Computed values

We ran WC on IrSiP (Pmn21) and found that its enthalpy of formation is -0.63 eV atom⁻¹.
We ran DFT-LDA on W3Au (Pm-3n) and found that its DOS near E_F (about ±0.4 eV) is 0.692 states/eV per atom.
We ran DFT (PBEsol) on Hf4S2Se5Te (P3m1) and found that its calculated energy gap is 0.00 eV.
We ran DFT (PBEsol) on SrCaMgH6 (P3m1) (superlattice period 1 + 1) and found that its enthalpy of formation is -0.47 eV atom⁻¹.
We ran r2SCAN meta-GGA on Cu3Ni3Sn2 (P-6m2) (superlattice period 1 + 1) and found that its DOS near E_F (about ±0.4 eV) is 0.516 states/eV per atom.
We ran HSE06 hybrid DFT on MoPt2-type VPt2 (Immm) and found that its enthalpy of formation is -0.65 eV atom⁻¹. In experiments on VPt2 (Immm), the formation enthalpy is -111.6 kJ/mol, or -0.3856 eV/atom (direct synthesis calorimetry at 1473 K).
When WPt2Co (Cmcm) is calculated with SevenNet-l3i5 (machine-learned potential), the enthalpy of formation is -0.23 eV atom⁻¹.
We ran HSE06 hybrid DFT on ZrNbMo2SiGe (Pm) (superlattice period 1 + 1) and found that its DOS near E_F (about ±0.4 eV) is 0.463 states/eV per atom.
We ran r2SCAN meta-GGA on LaYNi2Au (Amm2) (superlattice period 1 + 1) and found that its ρ is 8.894 g/cc, its average nearest-neighbor distance ⟨d_NN⟩ is 2.632 Å, its cell parameter a is 3.775 Å, its b-axis lattice constant is 3.868 Å, its c-axis length is 13.87 Å and its mean bond length at the La site for 10-fold coordination is 3.084 Å.
When CsNiCl3-type caesium cadmium bromide is calculated with DFT-LDA, the calculated energy gap is 2.67 eV. Experiment gives it an optical gap of 4.1 eV (experimental value quoted from earlier work).
When Cu3FeSe4 (P-43m) is calculated with HISS, the calculated energy gap is 0.00 eV.
We ran PET-MAD-S 1.6 (machine-learned potential) on Sc2ZnSe (Cmcm) and found that its enthalpy of formation is -1.11 eV atom⁻¹.
We ran DFT (PBEsol) on LaPd2SbP (P4/nmm) and found that its DOS near E_F (about ±0.4 eV) is 0.377 states/eV per atom.
We ran DFT (PBEsol) on PtPdGe (P4/nmm) and found that its DOS near E_F (about ±0.4 eV) is 0.183 states/eV per atom.
We ran SevenNet-0+D3(BJ) (machine-learned potential) on Li2Nb2FeRuPb2 (P-4m2) (superlattice period 2 + 2) and found that its enthalpy of formation is 0.04 eV atom⁻¹.
We ran HSE06 hybrid DFT on LiYbAg2SbP (P-3m1) (2 + 2 superlattice) and found that its enthalpy of formation is -0.53 eV atom⁻¹.
When Zr8NiPtAl2 (P422) is calculated with SevenNet-l3i5 (machine-learned potential), the atomic volume is 20.4 Å^3/atom.
We ran r2SCAN meta-GGA on AlB2-type calcium disilicide and found that its ρ is 2.618 g/cc, its average nearest-neighbor distance ⟨d_NN⟩ is 2.614 Å, its cell parameter a is 4.036 Å, its c-axis length is 4.327 Å and its mean bond length at the Ca site for 12-fold coordination is 3.180 Å. As measured, CaSi2 (R-3m) has a density of 2.5 g/cm³ (298 K).
We ran r²SCAN+D3(BJ) on HfZrSn2S8 (P21/m) (superlattice period 2 + 2) and found that its mean bond length at the Zr site for 6-fold coordination is 2.574 Å and its mean bond length at the Hf site for 6-fold coordination is 2.553 Å.
We ran DFT-LDA on Li4ReWS6 (R-3) (superlattice period 1 + 1) (remark: doubtful: it includes the strain energy of another functional's geometry) and found that its enthalpy of formation is -0.93 eV atom⁻¹.
We ran MACE-MPA-0 (machine-learned potential) on rock-salt indium(III) phosphide and found that its atomic volume is 21.1 Å^3/atom. In experiments on InP (F-43m), the volume is 25.41 Å³/atom (diffraction).
When Sc2Ti2GaGe (P4mm) (superlattice period 1 + 1) is calculated with AM05, the DOS near E_F (about ±0.4 eV) is 1.063 states/eV per atom.
We ran PET-MAD-S 1.6 (machine-learned potential) on Au3Sn (Imm2) and found that its Debye temperature from elastic constants is 108.3 K.
When LaYMnRh2 (Pmmn) (superlattice period 2 + 2) is calculated with BEEF-vdW, the net magnetization is 0.77 Bohr magnetons per atom.
We ran HSE06+D3 on HfTiS4 (P-3m1) (3 + 3 superlattice) and found that its atomic volume is 21.1 Å^3/atom.
When CdHgS2 (P4/nmm) (superlattice period 4 + 4) is calculated with MS-B86bl, the DOS near E_F (about ±0.4 eV) is 0.302 states/eV per atom.
When Y6Ga2CN (P4/mmm) (superlattice period 2 + 2) is calculated with DFT (PBEsol), the DOS near E_F (about ±0.4 eV) is 0.338 states/eV per atom.
When ZrSnSi2O8 (P2/c) (2 + 2 superlattice) is calculated with HSE06 hybrid DFT, the median energy of optical transitions is 11.60 eV.
We ran DFT (PBEsol) on HfNiCuAl (P-3m1) and found that its DOS near E_F (about ±0.4 eV) is 0.478 states/eV per atom.
We ran r2SCAN meta-GGA on BaCaHg2Ge2 (P-3m1) (superlattice period 1 + 1) and found that its ρ is 7.421 g/cc, its average nearest-neighbor distance ⟨d_NN⟩ is 2.915 Å, its cell parameter a is 4.632 Å, its c-axis length is 8.719 Å, its mean bond length at the Ba site for 12-fold coordination is 3.602 Å and its mean bond length at the Ca site for 12-fold coordination is 3.311 Å.
When rhombohedral potassium niobium oxide (R3m) is calculated with DFT (PBEsol) (remark: doubtful), the hole effective mass (harmonic mean over directions) is 1.663 m0.
We ran r2SCAN meta-GGA on Zn4S2SeTe (P-4m2) and found that its average electron effective mass is 0.16 m0.